First-principles data

We ran HSE06 on the (010) surface of Ga2V2O7 [C2/m] (8.5 Å film) and found that its maximum spin magnetic moment on a single atom is 1.003 μ_B.
We ran HSE06 on a VNiO₄(1 1 0) slab [C2/c, monoclinic] (13.6-Å-thick slab) and found that its maximum spin magnetic moment on a single atom is 1.668 μ_B.
We ran r2SCAN+rVV10 on indium on the lead site in Pb₂BaC₂O₆F₂ [R3̄m, rhombohedral] (1 out of 8) (remark: doubtful: the result may have an error that comes from the set-up or the analysis) and found that its maximum spin magnetic moment on a single atom is 0.179 μ_B.
When a MnBaP₂Se₈(101̄0) slab [P3̄, trigonal] (15.8-Å-thick slab) is calculated with r²SCAN, the maximum spin magnetic moment on a single atom is 3.501 μ_B.
In the lab, Ba2LaRuO6 (P-1) shows an ordered moment of 1.96 μB (powder, for Ru, neutron diffraction). We ran r2SCAN+rVV10 on Ba2LaRuO6 [P-1] (remark: not the ground state) and found that its maximum spin magnetic moment on a single atom is 1.819 μ_B.
When MnSc₂TeO₈ [Cmmm, orthorhombic] is calculated with PBEsol, the maximum spin magnetic moment on a single atom is 2.509 μ_B.
When V₂MgO₅ [Cmcm, orthorhombic] is calculated with r²SCAN, the maximum spin magnetic moment on a single atom is 1.019 μ_B.
When a uranium trialuminide(1 1 1) slab [Pm3̄m, cubic] (12.2-Å-thick slab) is calculated with LDA (remark: not the ground state), the maximum spin magnetic moment on a single atom is 2.092 μ_B.
When a two-dimensional structure of ordered CrSeCl₀.₅I₀.₅ [Pmm2, orthorhombic] (1 ML) is calculated with MS-B86bl, the maximum spin magnetic moment on a single atom is 3.082 μ_B.
When a Co₂RhSc₃(1 0 1) slab [P4/mmm, tetragonal] (5.9-Å-thick slab) is calculated with HSE06, the maximum spin magnetic moment on a single atom is 1.604 μ_B.
We ran LDA on HCuOF [P2₁/c, monoclinic] (remark: doubtful: the run may have ended in a false, metastable or unconverged electronic or spin state) and found that its maximum spin magnetic moment on a single atom is 0.000 μ_B.
We ran MS0 on a CrSrF₆(112̄0) slab [R3̄m, rhombohedral] (10.7-Å-thick slab) and found that its maximum spin magnetic moment on a single atom is 1.871 μ_B.
When cobalt chromite [I4₁/amd, tetragonal] is calculated with PBEsol, the maximum spin magnetic moment on a single atom is 2.703 μ_B.
We ran HISS on the (100) surface of LaCoSb2 [P4/nmm] (6.5 Å film) and found that its maximum spin magnetic moment on a single atom is 2.297 μ_B.
When Pd substituting for Be in BeTe [F-43m] (1 in 27) is calculated with mBEEF, the maximum spin magnetic moment on a single atom is 0.629 μ_B.
We ran vdW-DF2 on RuLaMgBaO₆ [I4̄, tetragonal] (remark: not the ground state) and found that its maximum spin magnetic moment on a single atom is 1.900 μ_B.
We ran HSEsol on a neutral vacant strontium site (site 2 of 3) in Sn₂Sr₆O [P2₁/c, monoclinic] (simulation box of 36 atoms) and found that its maximum spin magnetic moment on a single atom is 0.030 μ_B.
We ran vdW-DF2 on V₂OH₂F₂ [C2/c, monoclinic] and found that its maximum spin magnetic moment on a single atom is 1.903 μ_B.
When a Mn₂PuSi₂(1 0 0) slab [I4/mmm, tetragonal] (3.8-Å-thick slab) is calculated with PBEsol (remark: doubtful: the result may have an error that comes from the set-up or the analysis), the maximum spin magnetic moment on a single atom is 2.065 μ_B.
When a thin (110)-oriented layer of Cr₂Mg₂O₇ (film thickness ~15 Å, plane indexed on the ordered lattice, Se replacing the outermost O atoms) is calculated with HISS, the maximum spin magnetic moment on a single atom is 2.010 μ_B.
When haydeeite (MgH₆Cu₃O₆Cl₂) is calculated with N12, the maximum spin magnetic moment on a single atom is 0.577 μ_B.
When a ReMn₃O₆(0 1 0) slab [P2₁/c, monoclinic] (5.2-Å-thick slab) is calculated with PBEsol (remark: not the ground state; doubtful: the result may have an error that comes from the set-up or the analysis), the maximum spin magnetic moment on a single atom is 3.922 μ_B.
We ran r2SCAN+D3(BJ) on Cl substituting for O in SrHOBr [P63mc] (1 in 8) (remark: doubtful: differences from other cells or methods may come from unequal k-meshes, smearings or other settings) and found that its maximum spin magnetic moment on a single atom is 0.717 μ_B.
We ran r²SCAN on Zn₈Cd₈SeO₁₅ [R3m, rhombohedral] and found that its maximum spin magnetic moment on a single atom is 0.004 μ_B.